Calculated properties

## monoclinic FeTe2O5Br (#14)
revPBE+D3 results
remark: D3 may have made this false
ΔE_f: -0.94 eV atom⁻¹

## bismite (bismuth oxide)
PET-OMATPES (a learned potential that was trained on r2SCAN), at its own relaxed structure and not DFT's results
ΔE_f: -1.29 eV atom⁻¹
expt.: formation enthalpy -570.7 kJ/mol (298 K, Kubaschewski thermochemical tables)

## C15 GdFe2 (#227)
BLYP results
ΔE_f: -0.10 eV atom⁻¹
expt.: formation enthalpy -34.79 kJ/mol (298 K, solution calorimetry in molten Al)

## cubic ErPdSb (#216)
OFR2 results
ΔE_f: -1.19 eV atom⁻¹

## Na2Ta4O11 (R-3c)
r2SCAN+D3 results
ΔE_f: -3.01 eV atom⁻¹

## tetragonal Rh2VSn (#139)
PET-OMat (a learned potential that was trained on PBE), at its own relaxed structure and not DFT's results
ΔE_f: -0.40 eV atom⁻¹

## tetragonal HfAu2 (#139)
HSEsol results
ΔE_f: -0.61 eV atom⁻¹

## zinc-blende silicon carbide
r2SCAN+D3 results
ΔE_f: -0.33 eV atom⁻¹
expt.: formation enthalpy -65.3 kJ/mol (cubic, beta, 298.15 K)

## orthorhombic KFeO2 (potassium ferrite) (#61)
r2SCAN+U results
ΔE_f: -1.80 eV atom⁻¹
expt.: formation enthalpy -691 kJ/mol (298 K, thermochemical tables)

## Heusler Co2MnSi (#225)
r2SCAN+D3 results
ΔE_f: -0.53 eV atom⁻¹
expt.: formation enthalpy -169.6 kJ/mol (powder, 298 K, high-temperature direct synthesis calorimetry)

## tetragonal TmAu2 (#139)
revPBE+D3 results
ΔE_f: -0.88 eV atom⁻¹

## orthorhombic Ba3ThSe7 (#44)
r2SCAN+rVV10, corrected for spin-orbit coupling results
ΔE_f: -1.92 eV atom⁻¹

## tetragonal Tl2CdSnSe4 (#121)
r2SCANh results
ΔE_f: -0.59 eV atom⁻¹

## cubic ErPdBi (#216)
BLYP results
ΔE_f: -0.93 eV atom⁻¹

## monoclinic KInS2 (#15)
BLYP results
ΔE_f: -1.02 eV atom⁻¹

## monoclinic SrMgF4 (strontium magnesium fluoride) (#4)
HSEsol results
ΔE_f: -3.90 eV atom⁻¹

## bowieite (rhodium(III) sulfide)
RPBE results
ΔE_f: -0.38 eV atom⁻¹
expt.: formation enthalpy -260 kJ/mol (298 K, thermochemical tables)

## zinc-blende CdS (F-43m)
vdW-DF-cx results
ΔE_f: -0.62 eV atom⁻¹
expt.: formation enthalpy -147.6 kJ/mol (powder, 298 K, oxide melt drop solution calorimetry)

## vacancy-ordered double perovskite Rb2SnBr6 (Fm-3m)
PBE+D3 results
ΔE_f: -1.25 eV atom⁻¹

## orthorhombic Sr2SnS3F2 (#62)
optB86b-vdW results
ΔE_f: -2.32 eV atom⁻¹

## monoclinic Pb7Bi4Se13 (#12)
BEEF-vdW results
ΔE_f: -0.50 eV atom⁻¹

## beta-K3AlF6 (I4/m)
optB88-vdW results
ΔE_f: -3.41 eV atom⁻¹
expt.: K3AlF6 (I41/a): formation enthalpy -3358.1 kJ/mol, or -3.4804 eV/atom

## tetragonal Zr2Ga (#140)
OFR2 results
ΔE_f: -0.52 eV atom⁻¹
expt.: formation enthalpy -0.553 eV per atom (give or take 0.022, by direct synthesis calorimetry)

## Zn2Mo3O8 (P63mc)
MS2 results
ΔE_f: -1.83 eV atom⁻¹

## tetragonal Na3MoO4Cl (#129)
hybrid DFT (HSE06) results
ΔE_f: -2.05 eV atom⁻¹

## dimorphite (tetraarsenic trisulfide) (#62)
DFT (r2SCAN) results
ΔE_f: -0.14 eV atom⁻¹

## trigonal TlAgSe2 (#162)
r2SCANh results
ΔE_f: 0.07 eV atom⁻¹

## calomel (mercurous chloride)
vdW-DF3-opt2 results
ΔE_f: -0.66 eV atom⁻¹
expt.: formation enthalpy -265 kJ/mol for Hg2Cl2 (298 K)

## CdMoTeO6 (P-421m)
r2SCAN0 results
ΔE_f: -1.58 eV atom⁻¹

## Ba3Er2P4S16 (Pbcn)
DFT (PBEsol) results
ΔE_f: -1.21 eV atom⁻¹

## PrPt2 (Fd-3m)
MACE-MPA-0 (a learned potential that was trained on PBE), at its own relaxed structure and not DFT's results
ΔE_f: -1.04 eV atom⁻¹

## L12-ordered Mn3Ir
BEEF-vdW results
ΔE_f: -0.23 eV atom⁻¹